Compound & Space group & System & Functional & Remark & Result & experiment \\
\hline
scandium ruthenium copper carbide (Sc$_2$Ru$_3$Cu$_3$C$_2$) & P$\bar{4}$m2, No. 115 & - & revPBE & - & density of electronic states g(E) within roughly 0.2 eV on either side of the Fermi level 0.337 states/eV per atom & - \\
eta-AuSn4 & Ccce & on the lattice of CuSn4 & SCAN & - & density of electronic states g(E) within roughly 0.2 eV on either side of the Fermi level 0.390 states/eV per atom & - \\
zirconium molybdenum nitride (Zr$_3$Mo$_2$N$_5$) & R$\bar{3}$m, No. 166 & - & DFT-PBEsol & - & density of electronic states g(E) within roughly 0.2 eV on either side of the Fermi level 0.491 states/eV per atom & - \\
rock-salt CrN & Fm-3m & - & DFT-PBE & not the ground state & density of electronic states g(E) within roughly 0.2 eV on either side of the Fermi level 1.172 states/eV per atom; mean magnitude of the group velocity on the Fermi surface 2.143 10⁵ m/s; spin polarization around the Fermi energy 71.31 %; largest local spin magnetic moment μ$_{spin}$ 2.294 Bohr magnetons & ordered moment = 2.4 μB (for Cr, in the orthorhombic phase below the Néel point, by neutron diffraction) \\
potassium manganese phosphide (KMnP) & P4/nmm, No. 129 & at 4 GPa & DFT (LDA) & not the ground state & density of electronic states g(E) within roughly 0.2 eV on either side of the Fermi level 0.658 states/eV per atom; spin polarization around the Fermi energy -30.00 %; largest local spin magnetic moment μ$_{spin}$ 1.362 Bohr magnetons & KMnP (P4/nmm) at ambient pressure: ordered moment = 3.96 μB (powder, for Mn, 12 K, neutron diffraction) \\
Zr3CN2 & Immm & - & revTPSS & - & density of electronic states g(E) within roughly 0.2 eV on either side of the Fermi level 0.281 states/eV per atom & - \\
rutile RuO$_2$ & - & at 3 GPa & WC & - & density of electronic states g(E) within roughly 0.2 eV on either side of the Fermi level 0.536 states/eV per atom & - \\
Bi2TiAlO6 & P4/mmm & - & revPBE & - & density of electronic states g(E) within roughly 0.2 eV on either side of the Fermi level 0.330 states/eV per atom & - \\
VSnSe4 & P-3m1 & -3.6% biaxial strain in the (0001) plane & r²SCAN+rVV10 & doubtful: the average over energy may be far from the value at the Fermi level itself, and can even change the other way & density of electronic states g(E) within roughly 0.2 eV on either side of the Fermi level 0.360 states/eV per atom & - \\
SbB$_3$N$_2$P$_2$ & Pm, No. 6 & at 20 GPa & DFT-PBE & - & density of electronic states g(E) within roughly 0.2 eV on either side of the Fermi level 0.185 states/eV per atom & - \\
Ge$_2$Sn & Imm2, No. 44 & - & DFT-r2SCAN & doubtful & density of electronic states g(E) within roughly 0.2 eV on either side of the Fermi level 0.018 states/eV per atom & - \\
lanthanum silver copper silicide (La$_2$AgCuSi$_2$) & P$\bar{6}$m2, No. 187 & -0.8% uniaxial strain along [0001] & DFT-PBEsol & - & density of electronic states g(E) within roughly 0.2 eV on either side of the Fermi level 0.639 states/eV per atom; energy relative to the unstrained structure 0.280 meV per atom; uniaxial stress σ (positive in tension) -0.636 GPa & - \\
hafnium tantalum niobium nitride (HfTa$_2$NbN$_4$) & P$\bar{6}$m2, No. 187 & +3.6% biaxial strain in the (0001) plane, other dimensions held & DFT-PBEsol & - & density of electronic states g(E) within roughly 0.2 eV on either side of the Fermi level 0.265 states/eV per atom; energy relative to the unstrained structure 64.86 meV per atom; average of the two in-plane principal stresses (tension taken as positive) 25.15 GPa & - \\
WReS$_2$Te$_2$ & P$\bar{6}$m2, No. 187 & - & DFT-PBEsol & - & density of electronic states g(E) within roughly 0.2 eV on either side of the Fermi level 0.334 states/eV per atom & - \\
AgInBi intermetallic & Imm2, No. 44 & +2% uniaxial strain along [010] & PBE+D3(BJ) & - & density of electronic states g(E) within roughly 0.2 eV on either side of the Fermi level 0.425 states/eV per atom; mean magnitude of the group velocity on the Fermi surface 9.334 10⁵ m/s; uniaxial stress σ (positive in tension) 0.548 GPa & - \\
MnFeNi$_6$ intermetallic & P4/mmm, No. 123 & +1.5% biaxial strain in the (100) plane & DFT-r2SCAN & - & density of electronic states g(E) within roughly 0.2 eV on either side of the Fermi level 0.481 states/eV per atom; spin polarization around the Fermi energy -35.18 %; largest local spin magnetic moment μ$_{spin}$ 3.619 Bohr magnetons & - \\
NbMoS$_2$Se$_2$ & P3m1, No. 156 & -3.6% biaxial strain in the (0001) plane & r²SCAN+rVV10 & - & density of electronic states g(E) within roughly 0.2 eV on either side of the Fermi level 0.437 states/eV per atom & - \\
MgAg2In & Fm-3m & - & DFT-PBE & - & density of electronic states g(E) within roughly 0.2 eV on either side of the Fermi level 0.216 states/eV per atom; mean magnitude of the group velocity on the Fermi surface 13.74 10⁵ m/s & - \\
MnSbO$_3$ & R3m, No. 160 & -3% biaxial strain in the (0001) plane & DFT-PBEsol & doubtful & density of electronic states g(E) within roughly 0.2 eV on either side of the Fermi level 0.151 states/eV per atom; spin polarization around the Fermi energy 74.13 %; energy relative to the unstrained structure 19.12 meV per atom & - \\
hafnium titanium nitride (HfTi$_3$N$_4$) & C2/m, No. 12 & +1.5% biaxial strain in the (001) plane & DFT-PBE & - & density of electronic states g(E) within roughly 0.2 eV on either side of the Fermi level 0.453 states/eV per atom; energy relative to the unstrained structure 7.474 meV per atom; average of the two in-plane principal stresses (tension taken as positive) 7.727 GPa & - \\
Ag$_3$Cu$_3$Al$_2$ intermetallic & Pm, No. 6 & on the lattice of Ag3Cu3Sn2 & DFT-r2SCAN & - & density of electronic states g(E) within roughly 0.2 eV on either side of the Fermi level 0.322 states/eV per atom & - \\
barium indium vanadium oxide (Ba$_2$InVO$_6$) & P4/mmm, No. 123 & - & DFT-r2SCAN & - & density of electronic states g(E) within roughly 0.2 eV on either side of the Fermi level 0.078 states/eV per atom & - \\
Li$_2$IrCd intermetallic & F$\bar{4}$3m, No. 216 & on the lattice of Li2IrGa & rev-vdW-DF2 & - & density of electronic states g(E) within roughly 0.2 eV on either side of the Fermi level 0.287 states/eV per atom; mean magnitude of the group velocity on the Fermi surface 6.204 10⁵ m/s & - \\
NiSbS$_4$ & P2/m, No. 10 & - & DFT-PBE & doubtful: it relaxed to a cell whose proportions differ from the given one's by over 8% & density of electronic states g(E) within roughly 0.2 eV on either side of the Fermi level 0.572 states/eV per atom & - \\